## MnTe (Cmcm)
PBEsol results
density of electronic states g(E) within roughly 0.4 eV on either side of the Fermi level: 0.645 states/eV per atom
maximum atom-resolved spin moment: 3.647 μ_B
experiment: MnTe (P63/mmc): ordered moment = 4.35 μB (single crystal, for Mn, single-crystal neutron diffraction at 90 K)

## Co4GeSi3 (P2_1), 10 GPa
r2SCAN results
density of electronic states g(E) within roughly 0.4 eV on either side of the Fermi level: 0.307 states/eV per atom

## ZrHf3Si4 (Pm)
LDA results
density of electronic states g(E) within roughly 0.4 eV on either side of the Fermi level: 0.285 states/eV per atom

## tetragonal Ta5Si3
PBE results
density of electronic states g(E) within roughly 0.4 eV on either side of the Fermi level: 0.353 states/eV per atom